First-principles data

[PET-OMat-S+D3(BJ) (machine-learned potential)] K3Cu3P2 (R-3m), at 1 GPa: cell volume per atom = 21.4 A^3/atom [lab value: K3Cu3P2 (R-3m) at ambient pressure: volume 23.53 Å³/atom (diffraction)]
[GGA-PBEsol] LuTaO4 (Cmcm): cell volume per atom = 15.5 A^3/atom [lab value: LuTaO4 (P2/c): volume 11.92 Å³/atom (diffraction)]
[PBEsol+D3(BJ)] CdSiN2 (I-42d), at 8 GPa: calculated band gap E_g = 1.96 eV
[HSE] La3Ge (I4/mmm) (remark: doubtful: it includes the strain energy of another functional's geometry): formation enthalpy = -0.34 eV/atom
[WC] Pb2SeTe (R-3m): calculated E_g (direct) = 0.395 eV [lab value: PbSe0.5Te0.5 (alloy, Fm-3m): band gap 0.3 eV (300 K, optical gap)]
[r2SCAN+SOC] KInS (P21/m): cell volume per atom = 30.4 A^3/atom
[TM] NbRuPtPd (Pmmm): cell volume per atom = 14.9 A^3/atom
[HSE] Mg3Hg2Te5 (R3m), at 1 GPa: unit-cell edge length a = 4.574 Å, lattice parameter c = 55.56 Å, calculated density = 5.505 g/cc, average nearest-neighbor distance = 2.785 Å, minimum first-shell distance around Hg = 2.811 Å, largest Hg–ligand distance in the first coordination shell = 2.823 Å